At the DFT (r2SCAN) level, the (0 0 1) beta-BeO surface (8.1 Å film) shows a theoretical minimum direct band gap of 6.170 eV. Experiment gives bulk BeO (wurtzite, P63mc) a band gap of 10.6 eV.
At the PBEsol+D3 level, a (11-20) film of B2NP (about 7 Å thick (on the ordered crystal's own axes), with As for the outermost P) shows a theoretical minimum direct band gap of 0.802 eV.
At the DFT (PBEsol) level, the (11-20) rhombohedral Cd5S3SeTe surface (space group R3m, rhombohedral) (4.2 Å film) shows a theoretical minimum direct band gap of 2.001 eV.
According to PW91, Na5Cl3I2 (space group C2/m) has a theoretical minimum direct band gap of 3.609 eV.